DFT results

GGA-PBE run on KFeS2 (I-42d) finished: V/N = 25.7 Å^3/atom; vs experiment: KFeS2 (C2/c): volume = 24.80 Å³/atom (diffraction)
r²SCAN run on antiperovskite Mn3PdN (Pm-3m) finished: V/N = 12.6 Å^3/atom; vs experiment: volume = 12.60 Å³/atom (diffraction)
GGA-PBE run on LuSI (P42/mmc) finished: V/N = 32.1 Å^3/atom
r2SCAN+rVV10 run on Na2TcCl6 (R-3) finished: V/N = 23.9 Å^3/atom
r2SCAN+U run on rhombohedral bismuth manganite (R3, rhombohedral) finished: V/N = 12.4 Å^3/atom
r²SCAN run on Ta3C2 (P63/mmc) finished: V/N = 12.7 Å^3/atom
r2SCAN+rVV10 run on orthorhombic TaNiGa (Cmcm, orthorhombic) finished: V/N = 13.7 Å^3/atom
r²SCAN run on hexagonal Ba₅In₅Pb (P6̄m2, hexagonal) finished: V/N = 36.7 Å^3/atom
r²SCAN run on rhombohedral Li₂Ni₃F₁₂ (R3̄, rhombohedral) finished: V/N = 9.9 Å^3/atom
r2SCAN+rVV10 run on orthorhombic cesium chromium triiodide (Pnnm, orthorhombic) finished: V/N = 38.6 Å^3/atom
r²SCAN run on Ce4Ni15Al5 (Cmmm) finished: V/N = 14.2 Å^3/atom
r²SCAN run on Cu3Ni2O5 (P1) finished: V/N = 9.5 Å^3/atom
r2SCAN+D4 run on triclinic PI₄Cl₃ (P1̄, triclinic) finished: V/N = 40.0 Å^3/atom
optB86b-vdW run on tetragonal bismuth oxybromide finished: V/N = 21.2 Å^3/atom; vs experiment: volume = 20.64 Å³/atom (diffraction)
r²SCAN run on cubic Zr₄PtGa₁₂ (Im3̄m, cubic) finished: V/N = 17.0 Å^3/atom
r²SCAN run on tetragonal WBe₂B₂ (I4/mmm, tetragonal) finished: V/N = 8.2 Å^3/atom
GGA-PBE run on Lu3Zr3B2S4 (P-3m1), no spin finished: V/N = 17.8 Å^3/atom
r²SCAN run on tetragonal Ni₂RhAl₃ (P4/mmm, tetragonal) finished: V/N = 12.3 Å^3/atom
r²SCAN run on rhombohedral ordered Hg₀.₅Cd₀.₅O (R3̄m, rhombohedral) finished: V/N = 16.4 Å^3/atom; vs experiment: Hg0.5Cd0.5O (C2/m): volume = 15.04 Å³/atom (diffraction)
r²SCAN run on Zn2O(SeO4) (C2/c), no spin finished: V/N = 12.2 Å^3/atom
r²SCAN run on orthorhombic KNaO (Fddd, orthorhombic) finished: V/N = 17.8 Å^3/atom
r2SCAN+U run on MgNiO3 (R-3) finished: V/N = 9.3 Å^3/atom
GGA-PBE run on monoclinic LaBiOS₂ (C2/m, monoclinic), no spin finished: V/N = 23.6 Å^3/atom
GGA-PBE run on tetragonal NiIr₄Cu₄Zn (P4/n, tetragonal), no spin finished: V/N = 13.2 Å^3/atom